{"compound": "MgCu2GeO4", "space_group": "C2/c, no. 15", "method": "HSE", "calculated band gap [eV]": 2.6}
{"compound": "MgTl2Cl4", "space_group": "I4/mmm, no. 139", "method": "DD-RSH-CAM with spin-orbit coupling", "calculated band gap [eV]": 5.8}
{"compound": "Na2CdC2O6", "space_group": "R-3, no. 148", "method": "HSE", "calculated band gap [eV]": 5.0}
{"compound": "LiTmS2", "space_group": "P4/mmm", "method": "r²SCAN", "remark": "4f levels left out", "calculated band gap [eV]": 0.7}
{"compound": "W7B2", "space_group": "Cmmm, no. 65", "method": "r²SCAN", "calculated band gap [eV]": 0.0}
{"compound": "IF5", "space_group": "Cm", "method": "vdW-DF-cx", "calculated band gap [eV]": 5.1}
{"compound": "GaBe4AsTe4", "space_group": "R3m, no. 160", "method": "HSE", "calculated band gap [eV]": 2.1}
{"compound": "ZnSiSb2", "space_group": "I-42d", "method": "HSE", "calculated band gap [eV]": 1.1}
{"compound": "CuNi4Ce", "space_group": "P-6m2, no. 187", "method": "r²SCAN", "calculated band gap [eV]": 0.0}
{"compound": "PbHfO3", "space_group": "R3c", "method": "DD-r²SCANH with spin-orbit coupling", "calculated band gap [eV]": 4.3, "lab value": "PbHfO3 (perovskite, Pbam): band gap 3.4 eV (optical measurement)"}
{"compound": "TlInSe2", "space_group": "I4/mcm", "method": "HSE06+D3", "calculated band gap [eV]": 0.9, "lab value": "band gap 1.22 eV (single crystal, 300 K, indirect)"}
{"compound": "Bi2O2Se", "space_group": "I4/mmm, no. 139", "method": "GGA-PBEsol", "calculated band gap [eV]": 0.4}
{"compound": "Rb2O2", "space_group": "Immm, no. 71", "method": "HSE", "calculated band gap [eV]": 3.4}
{"compound": "Cd3Na2Cl8", "space_group": "R-3m, no. 166", "method": "HSE", "calculated band gap [eV]": 5.1}
{"compound": "Au2Pd2Ba3", "space_group": "Immm, no. 71", "method": "r²SCAN", "calculated band gap [eV]": 0.0}
{"compound": "K2SiS3", "space_group": "C2/m", "method": "HSE", "calculated band gap [eV]": 3.8}
{"compound": "Al2Ti4CN", "space_group": "P-3m1, no. 164", "method": "r²SCAN", "calculated band gap [eV]": 0.0}
{"compound": "ThGeS", "space_group": "I4/mmm", "method": "r²SCAN+rVV10", "calculated band gap [eV]": 0.0}
{"compound": "C11H9O10", "space_group": "R-3, no. 148", "method": "r²SCAN", "calculated band gap [eV]": 4.4}
{"compound": "AlGaCo2", "space_group": "Fm-3m, no. 225", "method": "r²SCAN", "calculated band gap [eV]": 0.0}
{"compound": "antiperovskite Li3OBr", "space_group": "Pm-3m, no. 221", "method": "an optimally tuned hybrid with spin-orbit coupling", "calculated band gap [eV]": 7.0}
{"compound": "ilmenite-type SnTiO3", "space_group": "R-3, no. 148", "method": "HSE", "calculated band gap [eV]": 1.9, "lab value": "band gap 1.82 eV (powder, diffuse reflectance)"}
{"compound": "β-PbO2", "space_group": "P42/mnm", "method": "HSE", "calculated band gap [eV]": 0.0, "lab value": "optical gap 1.7 eV (β)"}
{"compound": "Sc2Ba2O5", "space_group": "Ima2, no. 46", "method": "r²SCAN", "calculated band gap [eV]": 3.2}
{"compound": "Tc3Tl2Se6", "space_group": "C2/c, no. 15", "method": "r²SCAN", "calculated band gap [eV]": 1.0}
{"compound": "TiAsTe", "space_group": "Immm, no. 71", "method": "r²SCAN", "calculated band gap [eV]": 0.0}
{"compound": "ThBrF3", "space_group": "Pnma, no. 62", "method": "HSE", "calculated band gap [eV]": 5.1}
{"compound": "Li5TiN3", "space_group": "C2/m", "method": "r²SCAN", "calculated band gap [eV]": 2.0}
{"compound": "Be9Te6Se2Br2", "space_group": "P222, no. 16", "method": "HSE", "calculated band gap [eV]": 2.4}
{"compound": "W2SCl2", "space_group": "Cmcm", "method": "r²SCAN+rVV10", "calculated band gap [eV]": 1.5}
{"compound": "OsPaSi3", "space_group": "I4mm, no. 107", "method": "r²SCAN", "calculated band gap [eV]": 0.0}
{"compound": "Ta3K2Se6", "space_group": "P-62m, no. 189", "method": "GGA-PBE", "calculated band gap [eV]": 0.0}